Calculated properties

| Formula | Symmetry | Case | observed | Functional | Remark | Result |
|---|---|---|---|---|---|---|
| Sn2N2S | P63/mmc | - | - | DFT-PBE | without LO-TO splitting | highest zone-center phonon 553 cm-1 |
| ordered Pb3P0.5As1.5 | R-3m | +1.5% (0001) biaxial strain, out-of-plane dimension fixed | - | DFT-PBEsol | - | energy relative to the unstrained cell 3.934 meV/atom; mean in-plane stress, positive in tension 1.279 GPa |
| intermetallic RuFe2Co | P4/mmm | - | - | MACE-MPA-0 (machine-learned potential) | - | formation energy 0.1 eV/atom |
| CN3Nb2W2 | Cmmm | - | - | DFT-PBE | doubtful: it includes the strain energy of another functional's geometry | formation energy -0.4 eV/atom |
| HgSeSnTe | R3m | - | - | PBE+D3(BJ) | - | density 6.688 g/cm³; mean distance to the nearest neighbour 2.787 Å; lattice constant a 4.352 Å; lattice constant c 23.88 Å; mean distance from the Hg site to its 4 nearest neighbours 2.776 Å |
| YTaO4 | P21 | +2% biaxial strain in the (001) plane, other dimensions held | unstrained YTaO4 (phase not stated): optical gap 5.0 eV (luminescence excitation spectrum) | HSE06@PBE | - | calculated band gap 5.0 eV |
| ordered Sn0.5Si0.5O2 | C2 | +3% (100) biaxial strain, out-of-plane dimension fixed | - | DFT-PBE | - | mean distance to the nearest neighbour 1.771 Å; shortest distance from O to its first shell of neighbours 1.632 Å; longest distance from O to its first shell of neighbours 1.979 Å |
| alpha-MoO3 | Pnma | +3.6% shear strain between [010] and [100] | - | rev-vdW-DF2 | - | electron effective mass 0.94 m_e |
| caesium bromide (CsBr) | P63/mmc | - | CsBr (Pm-3m): shear modulus 8.9 GPa (polycrystal, 293 K, Hill average computed from single-crystal elastic constants), Young's modulus 22.2 GPa (polycrystal, 300 K, Hill average computed from single-crystal elastic constants); CsBr (cubic, Pm-3m): Poisson's ratio 0.26 (polycrystal, 293 K) | DFT-PBE | - | shear modulus (Hill average) 2.07 GPa; Young's modulus (Hill average) 5.72 GPa; energy relative to the CsCl type structure -1.30 meV/atom; Poisson's ratio (Hill average) 0.382 |
| cadmium dichloride (CdCl2) | R-3m | - | - | rev-vdW-DF2 | without LO-TO splitting | highest zone-center phonon 223 cm-1 |
| alpha-gallium mononitride | - | - | band gap 3.51 eV (wurtzite, 2 K) | SCAN | - | calculated band gap 2.2 eV |
| ordered Cd0.5Hg0.25Zn0.25Se | Cm | +2% equibiaxial strain in (001) | - | Stillinger-Weber (force field) | - | volume 27 Å³/atom |
| MgCdTe2 | P3m1 | at 8 GPa | - | GLLB-SC | - | electron effective mass 0.16 m_e |
| ordered Al0.5Ga1.5NSb | Cm | - | - | rev-vdW-DF2 | - | volume 19 Å³/atom |
| SnZnO2 | Cm | - | - | DFT (LDA) | doubtful: it includes the strain energy of another functional's geometry | formation energy -1.4 eV/atom |
| PdNiSi (palladium nickel silicide) | P-62m | - | - | r²SCAN+rVV10 | - | density of states within about 0.2 eV of the Fermi level 0.234 states/eV per atom |
| MnVSb2 | P-3m1 | - | - | DFT-r2SCAN | - | magnetic moment 1.3 μB/atom |
| ordered Ba0.5Sr0.5TiO3 | Cm | - | Ba0.5Sr0.5TiO3 (alloy, Pm-3m): smallest direct gap 3.96 eV (film, optical transmittance) | DFT-HSE06 | - | calculated smallest direct gap 3.803 eV |
| Ba2CuSe3 (barium copper selenide) | P-6 | - | - | PW91 | - | formation energy -1.1 eV/atom |
| GeO6SiTi | P2 | -2% equibiaxial strain in (001) | - | rigid-ion Morse (force field) | - | energy relative to the unstrained cell 6.182 meV/atom; mean in-plane stress, positive in tension -2.972 GPa |
| ordered Si1.5Ge0.5C | Cm | +1.5% equibiaxial strain in (001) | - | GFN1-xTB (tight binding) | - | volume 15 Å³/atom |
| cubic potassium hexabromoselenate(IV) | - | - | - | HSEsol | - | calculated band gap 2.5 eV |
| CaZn2N2 (calcium zinc nitride) | P-3m1 | - | - | PET-OMAD-S (machine-learned potential) | - | formation energy -0.5 eV/atom |
| ordered CuIn0.5Ga0.5Se2 | I-4 | +1% equibiaxial strain in (001) | - | DFT-PBE | - | energy relative to the unstrained cell 0.829 meV/atom; mean in-plane stress, positive in tension 0.626 GPa |
| calcium digermanide (CaGe2) | P-3m1 | - | - | DFT (LDA) | - | bulk modulus 57 GPa |
| L12 TaIr3 | Pm-3m | - | - | revPBE | - | density of states within about 0.2 eV of the Fermi level 0.367 states/eV per atom; mean Fermi velocity 5.977 10⁵ m/s; shear modulus (Hill average) 205.6 GPa; Young's modulus (Hill average) 506.5 GPa; elastic constant C11 522.3 GPa; elastic constant C12 211.0 GPa |
| B-diniobium pentoxide | C2/c | - | Nb2O5 (phase not stated): formation enthalpy -1945.4 kJ/mol | MACE-MPA-0 (machine-learned potential) | doubtful: it includes the strain energy of another functional's geometry | formation energy -2.7 eV/atom |
| SrLa2TiO6 (strontium lanthanum titanium oxide) | R32 | - | - | AM05 | - | calculated smallest direct gap 2.312 eV |
| copper tungsten sulfide (Cu2WS4) | - | two-dimensional crystal, biaxial strain ε∥ = +1% | - | DFT-r2SCAN | - | lowest optical phonon at the zone centre (negative if imaginary) 91.34 cm⁻¹ |
| HfTiO4 | P21212 | - | - | MACE-MPA-0+D3(BJ) (machine-learned potential) | - | energy relative to the P4/nbm structure 5.030 meV/atom |
| AgAuS (silver gold sulfide) | Cmcm | - | AgAuS (petrovskaite): density 9.44 g/cm³ (X-ray density) | DFT-PBEsol | - | lattice constant a 4.461 Å; lattice constant b 7.170 Å; lattice constant c 7.461 Å; density 9.377 g/cm³; mean distance to the nearest neighbour 2.387 Å; shortest distance from Ag to its first shell of neighbours 2.419 Å |
| ordered NbAs0.5P0.5 | Imm2 | uniaxial strain ∥ [010]: +3% | - | DFT-r2SCAN | - | calculated band gap 0.0 eV |